Simulation summary

formula & symmetry & method & volume per atom [Å^3/atom] & measured \\
\hline
Na2LiAs & F-43m & r2SCAN+rVV10 & 19.1 & - \\
AgSbTe$_2$ & R$\bar{3}$m & r2SCAN+rVV10 & 27.8 & AgSbTe2 (P4/mmm): volume 27.91 Å³/atom (293 K, diffraction) \\
CoCrN$_2$ & I$\bar{4}$2d & r2SCANh & 10.6 & - \\
NaLuW2O8 & I-4m2 & DFT (r2SCAN) & 14.2 & - \\
BeCl$_4$Hg$_3$Te$_2$ & P6$_3$mc & r2SCAN+rVV10 & 30.1 & - \\
Mn3As2 & P-3m1 & r2SCAN+U & 19.8 & - \\
Lu2Mg17 & R-3m & DFT (r2SCAN) & 23.6 & - \\
As$_4$Mg & P4$_1$2$_1$2 & DFT (r2SCAN) & 23.5 & volume 22.91 Å³/atom (diffraction) \\
RbCuSc₂Se₄ & No. 63 & r2SCAN+rVV10 & 23.4 & - \\
AsBe$_2$Na$_2$P & Pmma & HSEsol & 17.6 & - \\
Zr4AlSi & P4/mcc & DFT (r2SCAN) & 20.2 & - \\
CdCr$_2$Se$_4$ & P6$_3$mc & DFT (r2SCAN) & 22.2 & CdCr2Se4 (Fd-3m): volume 22.07 Å³/atom (diffraction) \\
CoH$_2$O$_3$ & P2$_1$2$_1$2$_1$ & r2SCAN+U+rVV10 & 7.0 & - \\
Ir$_2$LiV & Fm$\bar{3}$m & DFT (r2SCAN) & 12.7 & - \\
InS & R$\bar{3}$m & DFT (r2SCAN) & 23.8 & InS (Pnnm): volume 23.29 Å³/atom (diffraction) \\
HTi & Ibam & DFT-PBEsol & 9.5 & - \\
AuCs$_4$CuSb$_2$ & C2/m & r2SCAN+rVV10 & 39.8 & - \\
BeMgN$_4$Si$_2$ & Pc & DFT-PBE & 9.7 & - \\
MgS$_4$SiSr & Ama2 & DFT-PBE & 24.1 & - \\
Ni$_7$O$_8$ & Fm$\bar{3}$m & r2SCAN+U+rVV10 & 9.4 & - \\
H$_4$VZr & P4/mmm & DFT (r2SCAN) & 7.9 & - \\
Cl$_6$NiPtRb$_2$ & Fm$\bar{3}$m & r2SCAN+rVV10 & 23.2 & - \\
Co2As3S3 & R3 & DFT (r2SCAN) & 16.6 & - \\
Co$_2$La$_2$O$_5$ & Ima2 & r2SCAN+U & 13.7 & - \\